{"formula": "tetragonal CoGa5Y", "sg": "P4/mmm, tetragonal", "xc": "hybrid DFT (HSE06)", "theoretical band-gap energy [eV]": 0.0, "measured": "band gap = 0 eV (a metal, no gap)"}
{"formula": "triclinic Ag2BeGeSTe3", "sg": "P1, triclinic", "xc": "r2SCANh", "theoretical minimum direct band gap [eV]": 1.491, "median photon energy hν for optical transitions [eV]": 4.596}